Calculated properties

| crystal | space group | system | theory | remark | highest optical phonon frequency at Γ [1/cm] | experiment |
|---|---|---|---|---|---|---|
| potassium niobium oxide | Pm-3m | under biaxial strain of -2.25% in the (110) plane, other dimensions fixed | SevenNet-0+D3(BJ) (machine-learned potential) | without LO-TO splitting | 553 | unstrained KNbO3 (cubic, Pm-3m): highest zone-centre phonon 815 cm⁻¹ (1180 K, LO3 mode, IR reflectance) |
| scandium aluminate | R32 | - | MACE-MPA-0+D3(BJ) (machine-learned potential) | without LO-TO splitting | 673 | - |
| PbSiGe2 | P3m1 | - | PET-OMat-S (machine-learned potential) | without LO-TO splitting | 346 | - |
| zinc blende ZnS | F-43m | - | r2SCAN | without LO-TO splitting | 271 | highest zone-centre phonon 277 cm⁻¹ (Raman scattering at room temperature) |
| Hg2SeTe | R3m | - | PBE | without LO-TO splitting | 149 | - |
| arsenic(III) sulfide | - | atomically thin sheet, uniaxial ΔL/L0 = -2% along the in-plane direction orthogonal to a shortest lattice vector | PET-MAD-S 1.6 (machine-learned potential) | doubtful: it relaxed to a cell whose proportions differ from the given one's by over 8%; without LO-TO splitting | 390 | - |
| Ruddlesden-Popper barium orthostannate | I4/mmm | under biaxial strain of -3.6% in the (001) plane, other dimensions fixed | rigid-ion Morse (force field) | without LO-TO splitting | 826 | - |
| monoclinic InSe | C2/m | at 1 GPa | PET-OMat-S+D3(BJ) (machine-learned potential) | doubtful: it relaxed to a cell whose proportions differ from the given one's by over 8%; without LO-TO splitting | 212 | InSe (γ (3R), R3m) at ambient pressure: highest zone-centre phonon 225 cm⁻¹ (single crystal, A1 nonpolar mode, Raman scattering) |
| lanthanum triiodide | P6_3/m | - | PBE | without LO-TO splitting | 119 | - |
| Ag3Zn | Pm-3m | on the lattice of Pt3Zn | PET-OMat-S (machine-learned potential) | without LO-TO splitting | 215 | - |
| 2H-gallium(III) arsenide | - | +1.5% [0001] uniaxial strain | bond-order (force field) | without LO-TO splitting | 306 | GaAs (P63mc): highest zone-centre phonon 267 cm⁻¹ (nanostructure, Raman scattering at room temperature) |
| rhombohedral molybdenum disulphide | - | external pressure of 6 GPa | PET-MAD-S 1.6+D3(BJ) (machine-learned potential) | without LO-TO splitting | 454 | MoS2 (P63/mmc) at ambient pressure: highest zone-centre phonon 470 cm⁻¹ (300 K, infrared reflectivity) |
| LiLaCdAs2 (lithium lanthanum cadmium arsenide) | Pmmm | - | PBEsol | without LO-TO splitting | 372 | - |
| zinc blende SnGe | - | external pressure of 4 GPa | PBEsol | without LO-TO splitting | 250 | - |
| Li-Mg compound LiMg | P-6m2 | (10-10)-plane biaxial strain: +0.75% | CHGNet 0.3.0 (machine-learned potential) | without LO-TO splitting | 260 | - |
| InBNSb | P3m1 | - | r2SCAN | without LO-TO splitting | 842 | - |
| MoB2 | P63/mmc | - | PBEsol | without LO-TO splitting | 770 | - |
| alpha-cesium chloride | Pm-3m | (001)-plane biaxial strain: +1.5% | PET-OMat-S (machine-learned potential) | without LO-TO splitting | 67 | CsCl (Pm-3m): highest zone-centre phonon 101 cm⁻¹ (film, far-infrared transmission) |
| NaRbO8Cl2 | R3m | - | MACE-MPA-0+D3(BJ) (machine-learned potential) | without LO-TO splitting | 1119 | - |
| C40 chromium disilicide | - | external pressure of 1.5 GPa | optB88-vdW | without LO-TO splitting | 457 | CrSi2 (P6222): highest zone-centre phonon 456 cm⁻¹ (the highest Raman-active mode, at 295 K, by Raman spectroscopy, on a single crystal) |
| NiAs-type MnSe | P63/mmc | - | PBE | without LO-TO splitting | 191 | - |
| PdAu | Pm-3m | - | MACE-MPA-0 (machine-learned potential) | without LO-TO splitting | 152 | - |
| ScGaN2 (scandium gallium nitride) | P-4m2 | - | PET-MAD-S 1.6 (machine-learned potential) | without LO-TO splitting | 650 | - |
| B4 zinc(II) oxide | - | -1% [11-20] uniaxial strain | PBE | without LO-TO splitting | 513 | ZnO (P63mc): highest zone-centre phonon 552 cm⁻¹ (the silent B1 mode, at 10 K, by inelastic neutron scattering, on a single crystal) |